1. rock-salt CoO (Fm-3m): revTPSS enthalpy of formation -0.71 eV per atom; vs expt.: formation enthalpy -237.9 kJ/mol
2. Ba3Bi2TeO9 (P-3c1): r2SCAN enthalpy of formation -2.10 eV per atom
3. full-Heusler Co2MnGe: PBEsol enthalpy of formation -0.24 eV per atom; vs expt.: formation enthalpy -127 kJ/mol (give or take 0.031, at 298 K, by direct synthesis calorimetry)
4. cadmium chromium sulfide thiospinel: optB86b-vdW enthalpy of formation -0.75 eV per atom
5. triclinic copper tungstate (P-1): r2SCAN, corrected for spin-orbit coupling enthalpy of formation -1.79 eV per atom; vs expt.: formation enthalpy -1105 kJ/mol (298 K)
6. cubic CeSn3 (Pm-3m): rVV10 enthalpy of formation -0.52 eV per atom; vs expt.: formation enthalpy -234.4 kJ/mol (powder, direct calorimetry)
7. sphalerite (zinc sulfide), structure from r2SCAN relaxation: RPA enthalpy of formation -1.03 eV per atom; vs expt.: formation enthalpy -1.07 eV/atom (zinc blende, 298 K)
8. Heusler Mn2VAl (Fm-3m): RPBE enthalpy of formation -0.31 eV per atom
9. rhombohedral Zn2In2S5 (R3m): RPBE enthalpy of formation -0.56 eV per atom
10. chalcopyrite zinc tin arsenide (I-42d): PBE enthalpy of formation -0.19 eV per atom; vs expt.: formation enthalpy -58.6 kJ/mol
11. Mn3O4 (I41/amd): PBEsol enthalpy of formation -1.58 eV per atom; vs expt.: formation enthalpy -1387.8 kJ/mol (298 K)
12. alpha-K2Hg3Sn2S8: r2SCAN enthalpy of formation -0.66 eV per atom